According to HSE06, Si6C5Ge in C222 has a theoretical widest gap near the Fermi level of 0.894 eV and a theoretical gap between filled and empty levels of 0.894 eV. According to HSE06, the point defect Ge_Si (site 5 of 5) in ordered Sn0.125Si0.875C in Pmm2 (3.57% Ge doping) has a theoretical widest gap near the Fermi level of 1.814 eV and a theoretical gap between filled and empty levels of 1.814 eV. At the PBEsol level, a neutral Ge vacancy (site 2 of 2) in Zn3Ga2Ge3N8 in P-4 (32-atom cell) (remark: doubtful: the moment doesn't fit the electron count, so bands are partly filled on this k-mesh) shows a theoretical widest gap near the Fermi level of 0.971 eV and a theoretical gap between filled and empty levels of 0.000 eV. At the HSE06 level, CuYO3 in Pbcm shows a theoretical widest gap near the Fermi level of 2.587 eV and a theoretical gap between filled and empty levels of 2.587 eV. According to HSE06, the point defect H_i^{×} in cadmium gallium oxide in P-42m (28-atom supercell) has a theoretical widest gap near the Fermi level of 2.789 eV and a theoretical gap between filled and empty levels of 0.000 eV. Experimentally, undoped CdGa2O4 (Fd-3m) has a band gap of 3.5 eV (powder, diffuse reflectance). At the HSE06 level, the point defect v_Tl^{×} in CdTl2GeSe4 in I-42m (32-atom supercell) shows a theoretical widest gap near the Fermi level of 1.763 eV and a theoretical gap between filled and empty levels of 0.000 eV. In the lab, undoped CdTl2GeSe4 (tetragonal, I-42m) shows a band gap of 1.71 eV. According to PBEsol, the point defect Cl_F in HgGeF6 in R-3 (1 out of 24) has a theoretical widest gap near the Fermi level of 2.221 eV and a theoretical gap between filled and empty levels of 2.221 eV. At the HSE06 level, the point defect Cd_Ga (4-fold site) in Ga2Ca2O5 in Ima2 (12.5% Cd doping) (remark: doubtful: the run may have ended in a false, metastable or unconverged electronic or spin state) shows a theoretical widest gap near the Fermi level of 3.568 eV and a theoretical gap between filled and empty levels of 0.000 eV. At the LDA level, B1 magnesium monoxide shows a theoretical widest gap near the Fermi level of 4.731 eV and a theoretical gap between filled and empty levels of 4.731 eV. Measurements on MgO (Fm-3m) find a band gap of 7.8 eV (magnesia). According to HSE06@PBE, the point defect Ca_Ba in cubic barium zirconium oxide in Pm-3m (1 out of 7) has a theoretical widest gap near the Fermi level of 5.086 eV and a theoretical gap between filled and empty levels of 5.086 eV. Measurements on undoped BaZrO3 (perovskite, Pm-3m) find a band gap of 5.0 eV (powder, optical spectroscopy). According to HSE06, the point defect Au_Be (site 1 of 2) in Be2MgTe3 in Cc (1 out of 12) has a theoretical widest gap near the Fermi level of 2.000 eV, a net spin moment of the cell of 1 μB and a largest spin moment on one atom of 0.170 μB. At the PBEsol level, the point defect v_B^{×} (site 1 of 2) in ordered Ga0.5Al0.5BP2 in Cm (32-atom supercell) shows a theoretical widest gap near the Fermi level of 0.318 eV and a theoretical gap between filled and empty levels of 0.000 eV.